Computed values

## rhombohedral Ta3Ru4Zn (space group R-3m)
GGA-PBEsol results
unit-cell edge length a: 4.375 angstrom
length of lattice vector c: 21.53 angstrom
ρ: 14.13 g/cm3
average nearest-neighbor distance: 2.650 angstrom

## Ge-III, (001) biaxial strain, ε = -0.5%
HSE06 results
unit-cell edge length a: 5.906 angstrom
length of lattice vector c: 7.077 angstrom
ρ: 5.862 g/cm3
average nearest-neighbor distance: 2.473 angstrom
shortest Ge–neighbor distance in the first coordination shell: 2.473 angstrom
longest Ge bond length in the first coordination shell: 2.506 angstrom
experiment: Ge (γ, tP12, P43212): density = 5880 kg/m³ (metastable, decompressed from high pressure); unstrained Ge (γ, tP12, P41212): a = 5.93, c = 6.98 Å (metastable, decompressed from β-Ge)

## rhombohedral Co6Al (space group R-3)
r²SCAN results
unit-cell edge length a: 10.51 angstrom
length of lattice vector c: 2.477 angstrom
ρ: 7.997 g/cm3
average nearest-neighbor distance: 2.424 angstrom
shortest Co–neighbor distance in the first coordination shell: 2.416 angstrom
longest Co bond length in the first coordination shell: 2.893 angstrom

## trigonal W2TiMoTe8 (space group P3m1)
r2SCAN+rVV10 results
unit-cell edge length a: 3.592 angstrom
length of lattice vector c: 28.30 angstrom
ρ: 8.048 g/cm3
average nearest-neighbor distance: 2.739 angstrom

## hexagonal Sc3Co2Al4 (space group P-6), magnetic moments reversed on every other (0001) plane
r²SCAN results
unit-cell edge length a: 7.270 angstrom
length of lattice vector c: 3.239 angstrom
ρ: 4.040 g/cm3
average nearest-neighbor distance: 2.552 angstrom

## tetragonal WPt5 (space group P4/mmm), 5 GPa
r²SCAN results
unit-cell edge length a: 2.748 angstrom
length of lattice vector c: 12.00 angstrom
ρ: 21.24 g/cm3
average nearest-neighbor distance: 2.739 angstrom
shortest W–neighbor distance in the first coordination shell: 2.730 angstrom
longest W bond length in the first coordination shell: 2.748 angstrom

## RuRh4Ni5 (space group P3m1), +1.5% biaxial strain in the (0001) plane
r²SCAN results
unit-cell edge length a: 2.674 angstrom
length of lattice vector c: 20.39 angstrom
ρ: 10.60 g/cm3
average nearest-neighbor distance: 2.528 angstrom
shortest Ru–neighbor distance in the first coordination shell: 2.513 angstrom
longest Ru bond length in the first coordination shell: 2.674 angstrom

## monoclinic Te4As3PS2 (space group Cm)
rVV10 results
unit-cell edge length a: 19.61 angstrom
lattice constant b: 3.960 angstrom
length of lattice vector c: 6.957 angstrom
ρ: 5.145 g/cm3
average nearest-neighbor distance: 2.622 angstrom
β (conventional cell): 97.34 deg

## monoclinic Pb9Sb8S21 (space group C2/c)
HSE06 results
unit-cell edge length a: 13.70 angstrom
lattice constant b: 12.08 angstrom
length of lattice vector c: 25.80 angstrom
ρ: 5.634 g/cm3
average nearest-neighbor distance: 2.536 angstrom
β (conventional cell): 104.1 deg
experiment: a = 13.627, b = 11.974, c = 24.589 Å (single crystal, single-crystal structure refinement, on the paper's own axes), density = 6.03 g/cm³ (semseyite)

## tetragonal AgBSe2 (space group I-42d)
GGA-PBEsol results
unit-cell edge length a: 5.679 angstrom
length of lattice vector c: 9.240 angstrom
ρ: 6.165 g/cm3
average nearest-neighbor distance: 2.211 angstrom

## monoclinic ZnTa2O6 (space group C2), (001) biaxial strain, ε = +1.2%
r²SCAN results
unit-cell edge length a: 10.07 angstrom
lattice constant b: 3.896 angstrom
length of lattice vector c: 6.267 angstrom
ρ: 7.648 g/cm3
average nearest-neighbor distance: 1.888 angstrom
shortest O–neighbor distance in the first coordination shell: 1.802 angstrom

## trigonal ordered Mg0.2Hg0.8S (space group P3m1)
r²SCAN results
unit-cell edge length a: 4.166 angstrom
length of lattice vector c: 33.88 angstrom
ρ: 6.438 g/cm3
average nearest-neighbor distance: 2.535 angstrom

## tetragonal CeCoSi (space group P4/nmm), uniaxial strain ∥ [001]: -0.75%
GGA-PBEsol results
unit-cell edge length a: 3.960 angstrom
length of lattice vector c: 6.635 angstrom
ρ: 7.249 g/cm3
average nearest-neighbor distance: 2.518 angstrom
shortest Si–neighbor distance in the first coordination shell: 2.311 angstrom
longest Si bond length in the first coordination shell: 2.311 angstrom
experiment: unstrained CeCoSi (PbFCl type, P4/nmm): a = 4.036, c = 6.935 Å (single crystal)

## tetragonal MnNi5Ga4 (space group P4/mmm), 10 GPa
r²SCAN results
unit-cell edge length a: 2.856 angstrom
length of lattice vector c: 13.99 angstrom
ρ: 9.127 g/cm3
average nearest-neighbor distance: 2.450 angstrom
shortest Ni–neighbor distance in the first coordination shell: 2.436 angstrom
longest Ni bond length in the first coordination shell: 2.868 angstrom

## Rh4Ni3PtGe4 (space group P-43m), at 9 GPa
r²SCAN results
unit-cell edge length a: 5.536 angstrom
ρ: 10.51 g/cm3
average nearest-neighbor distance: 2.382 angstrom
shortest Pt–neighbor distance in the first coordination shell: 2.443 angstrom
longest Pt bond length in the first coordination shell: 2.443 angstrom
ΔV/V_0: -4.208 %

## HfZrO2Se2 (space group Pmm2), at 8 GPa
GGA-PBEsol results
unit-cell edge length a: 3.854 angstrom
lattice constant b: 3.859 angstrom
length of lattice vector c: 7.347 angstrom
ρ: 6.985 g/cm3
average nearest-neighbor distance: 2.178 angstrom
shortest Hf–neighbor distance in the first coordination shell: 1.948 angstrom

## monoclinic Au8Zn2Cd (space group C2/m)
r²SCAN results
remark: doubtful: the k-mesh, or the interpolation on it, may be too coarse
unit-cell edge length a: 14.74 angstrom
lattice constant b: 4.054 angstrom
length of lattice vector c: 6.673 angstrom

## cubic Ca2WInO6 (space group Fm-3m), 4 GPa
r²SCAN results
unit-cell edge length a: 8.008 angstrom
ρ: 6.142 g/cm3
average nearest-neighbor distance: 2.127 angstrom
shortest O–neighbor distance in the first coordination shell: 1.933 angstrom
longest O bond length in the first coordination shell: 2.071 angstrom
ΔV/V_0: -2.178 %

## triclinic C3H6N8 (space group P-1), 2 GPa
r2SCAN+D3(BJ) results
unit-cell edge length a: 6.002 angstrom
lattice constant b: 6.833 angstrom
length of lattice vector c: 7.773 angstrom
ρ: 1.945 g/cm3
average nearest-neighbor distance: 1.165 angstrom
shortest C–neighbor distance in the first coordination shell: 1.305 angstrom

## monoclinic ordered Ga0.625Al0.375As (space group Cm), 8 GPa
r²SCAN results
unit-cell edge length a: 26.48 angstrom
lattice constant b: 3.883 angstrom
length of lattice vector c: 6.713 angstrom
ρ: 5.118 g/cm3
average nearest-neighbor distance: 2.381 angstrom
shortest As–neighbor distance in the first coordination shell: 2.379 angstrom

## rhombohedral MgCd4S4Te (space group R3m)
HSE06 results
unit-cell edge length a: 4.226 angstrom
length of lattice vector c: 51.73 angstrom
ρ: 4.543 g/cm3
average nearest-neighbor distance: 2.549 angstrom
shortest Cd–neighbor distance in the first coordination shell: 2.531 angstrom
longest Cd bond length in the first coordination shell: 2.832 angstrom

## MgCdZnSe3 (space group P63mc), at 6 GPa
HSE06 results
unit-cell edge length a: 4.056 angstrom
length of lattice vector c: 20.05 angstrom
ρ: 5.106 g/cm3
average nearest-neighbor distance: 2.462 angstrom

## tetragonal Pt5Sn2 (space group P4/mmm), uniaxial strain ∥ [110]: +1%
r²SCAN results
unit-cell edge length a: 4.039 angstrom
length of lattice vector c: 7.557 angstrom
ρ: 16.34 g/cm3
average nearest-neighbor distance: 2.739 angstrom
shortest Sn–neighbor distance in the first coordination shell: 2.704 angstrom
longest Sn bond length in the first coordination shell: 2.871 angstrom

## rhombohedral TiMoSi6C8 (space group R3m), 10 GPa
r²SCAN results
unit-cell edge length a: 3.065 angstrom
length of lattice vector c: 62.14 angstrom
ρ: 4.025 g/cm3
average nearest-neighbor distance: 1.879 angstrom
shortest Ti–neighbor distance in the first coordination shell: 1.955 angstrom
longest Ti bond length in the first coordination shell: 2.072 angstrom

## BaMn2Ge2 (space group I4/mmm), spins ferromagnetic
GGA-PBEsol results
unit-cell edge length a: 4.036 angstrom
length of lattice vector c: 12.45 angstrom
ρ: 6.428 g/cm3
average nearest-neighbor distance: 2.595 angstrom
experiment: BaMn2Ge2 (I4/mmm): a = 4.473, c = 10.98 Å (270 K, neutron powder diffraction)

## NaGeBiTe3 (space group P3m1), +1% uniaxial strain along [0001]
HSE06 results
unit-cell edge length a: 4.348 angstrom
length of lattice vector c: 11.37 angstrom
ρ: 6.131 g/cm3
average nearest-neighbor distance: 3.070 angstrom
shortest Ge–neighbor distance in the first coordination shell: 2.899 angstrom
longest Ge bond length in the first coordination shell: 3.199 angstrom

## tetragonal BaSrTi2O6 (space group P4/mmm), (001) biaxial strain, ε = +0.8%
r²SCAN results
unit-cell edge length a: 3.988 angstrom
length of lattice vector c: 7.868 angstrom
ρ: 5.529 g/cm3
average nearest-neighbor distance: 2.135 angstrom
shortest Ba–neighbor distance in the first coordination shell: 2.820 angstrom
longest Ba bond length in the first coordination shell: 2.845 angstrom

## RhNi4 (space group I4/mmm), -1% biaxial strain in the (001) plane
GGA-PBEsol results
unit-cell edge length a: 2.508 angstrom
length of lattice vector c: 17.57 angstrom
ρ: 10.15 g/cm3
average nearest-neighbor distance: 2.459 angstrom
shortest Ni–neighbor distance in the first coordination shell: 2.440 angstrom
longest Ni bond length in the first coordination shell: 2.568 angstrom

## tetragonal Cs2PbF2Cl4 (space group I4/mmm)
HSE06 results
unit-cell edge length a: 7.267 angstrom
length of lattice vector c: 10.66 angstrom
ρ: 3.850 g/cm3
average nearest-neighbor distance: 2.630 angstrom

## monoclinic Cd2SnHg3Te6 (space group Cm), 4 GPa
r²SCAN results
unit-cell edge length a: 14.08 angstrom
lattice constant b: 4.238 angstrom
length of lattice vector c: 12.02 angstrom
ρ: 8.775 g/cm3
average nearest-neighbor distance: 2.964 angstrom
shortest Sn–neighbor distance in the first coordination shell: 2.979 angstrom

## TiCoNi2Al4 (space group P4/mmm)
r²SCAN results
unit-cell edge length a: 3.951 angstrom
length of lattice vector c: 6.517 angstrom
ρ: 5.421 g/cm3
average nearest-neighbor distance: 2.516 angstrom

## tetragonal Ag2AlGaSe4 (space group I-4), (001) biaxial strain, ε = +1.6%
r²SCAN results
unit-cell edge length a: 6.101 angstrom
length of lattice vector c: 10.69 angstrom
ρ: 5.242 g/cm3
average nearest-neighbor distance: 2.472 angstrom
shortest Ga–neighbor distance in the first coordination shell: 2.425 angstrom
longest Ga bond length in the first coordination shell: 2.425 angstrom